Computed values

hexagonal close-packed zinc, +4.5% equibiaxial strain in (112̄0) by GGA-PBEsol -> lattice constant a 2.672 Å, D_calc 7.076 g/cm3, average nearest-neighbour interatomic distance 2.556 Å, smallest first-neighbour distance of zinc 2.556 Å [observed: unstrained Zn (hexagonal close-packed, P63/mmc): density 7.14 g/cm³; unstrained Zn (hexagonal, P63/mmc): a = 2.665, c = 4.946 Å]
Ti2NbCN2 in P3m1 by GGA-PBEsol -> ΔEf -1.4 eV/atom
NaCl-type scandium antimonide, external pressure of 3 GPa by GGA-PBEsol -> average volume per atom 24 Å3/atom [observed: ScSb (Fm-3m) at ambient pressure: volume 24.87 Å³/atom (diffraction)]
cubic V₂W in Fd3̄m by GGA-PBE -> average volume per atom 14 Å3/atom
tetragonal yttrium diboride in I4/mmm, at the lattice parameters of YC₂ by GGA-PBE -> calculated electronic band gap 0.0 eV [observed: unstrained YB2 (phase not stated): band gap 0 eV (metallic, no gap)]
LuB2 in P6/mmm, on the lattice of MgB2 by r²SCAN -> density of electronic states g(E) within roughly 0.2 eV on either side of the Fermi level 0.256 states/eV per atom, average vF 7.484 10⁵ m/s, Drude plasma energy ħω_p averaged over directions 6.390 eV, intraband plasma frequency ωp (E ∥ ab) 6.604 eV, c-axis Drude plasma frequency 5.939 eV, (ρλ)_avg over directions 9.386 10⁻¹⁶ Ω m²
tetragonal TaSiAs in P4/nmm by PET-OMAD-S (machine-learned potential) (remark: without LO-TO splitting) -> ω_max(Γ) 417 1/cm [observed: TaSiAs (P4/nmm): highest zone-centre phonon 420 cm⁻¹ (nanostructure, Raman)]
Nb2Si2C3 in I4/mmm by r²SCAN -> bulk elastic modulus 208 GPa